When BaAgAuF6 (barium silver gold fluoride) (C2, no. 5) is calculated with HSE, the lowest optical phonon at the zone centre (negative if imaginary) is 32.53 cm⁻¹.
When CaCuRuSi2 (I-4m2) is calculated with GGA-PBEsol, the bulk modulus is 119 GPa.
When LaY3In4S12 (lanthanum yttrium indium sulfide) (Pm, no. 6) is calculated with r²SCAN, the mean distance from Y to its 6 nearest neighbours is 2.818 Å and the mean distance from La to its 6 nearest neighbours is 2.934 Å.
We ran PET-OMAD-S (machine-learned potential) on LaPdGaSi (lanthanum palladium gallium silicide) (R3m, no. 160) and found that its lowest optical phonon at the zone centre (negative if imaginary) is 95.14 cm⁻¹.
When CaAl2SiGeO8 (P3, no. 143) is calculated with HSE (remark: doubtful: it includes the strain energy of another functional's geometry), the energy of mixing from CaAl2Si2O8 and CaAl2Ge2O8 in the P-3 structure is 5.422 meV/atom.
We ran GGA-PBEsol on hexagonal sodium phosphide (P63/mmc, no. 194) and found that its volume is 22.9 Å³/atom. Experiment gives Na3P (P63/mmc) a volume of 23.32 Å³/atom (165 K, diffraction).
We ran PET-OMAD-S (machine-learned potential) on B2 PdCu (remark: without LO-TO splitting) and found that its top optical phonon is 220 cm-1.
When gamma-indium monoselenide is calculated with r2SCAN+D3(BJ), the lowest optical phonon at the zone centre (negative if imaginary) is 40.48 cm⁻¹.